DFT results

rhombohedral AgCNS (R3m, no. 160), under uniaxial strain of +1.5% in the [11̄00] direction | DFT-HSE06 | calculated minimum direct band gap 3.778 eV
orthorhombic lutetium orthoniobate (Pban, no. 50) | DFT-PBEsol | calculated minimum direct band gap 3.524 eV
tetragonal Cd₂SnSiP₄ (I4̄, no. 82), (110) in-plane biaxial strain of +2.4% | DFT-HSE06 | calculated minimum direct band gap 1.665 eV
rhombohedral bismuth scandium oxide (R3c, no. 161) | evGW@r2SCAN | calculated minimum direct band gap 4.588 eV
rhombohedral Ba₃Mg₃Sb₂AsH₃ (R3, no. 146) | DFT-HSE06 | calculated minimum direct band gap 2.757 eV
KAgF2 (P63/mmc), +3% biaxial strain in the (11-20) plane | DFT-HSE06 | calculated minimum direct band gap 3.980 eV
cubic RbKBr₂ (Fm3̄m, no. 225) | revPBE0 | calculated minimum direct band gap 6.040 eV
triclinic KSeO₄ (P1̄, no. 2) | DFT (LDA) | calculated minimum direct band gap 3.033 eV
rhombohedral Cd₄SSe₂Te (R3m, no. 160) | DFT-HSE06 | calculated minimum direct band gap 0.825 eV
orthorhombic MgZn₃O₄ (Cmmm, no. 65) | DFT-HSE06 | calculated minimum direct band gap 3.123 eV; vs lab value: Mg0.25Zn0.75O (alloy, wurtzite, P63mc): band gap = 3.8 eV (film, 300 K, optical absorption)
rhombohedral In₄AlN₅ (R3m, no. 160), under uniaxial strain of -4.5% in the [11̄00] direction | HISS | calculated minimum direct band gap 1.647 eV | E(ε) − E(0) 16.84 meV per atom | stress along the uniaxial loading direction (positive for tension) -8.009 GPa
Ge2BiGaSe5 (Cm), on the lattice of Ge2BiSbSe5 | GW (G0W0@r2SCAN) | calculated minimum direct band gap 1.182 eV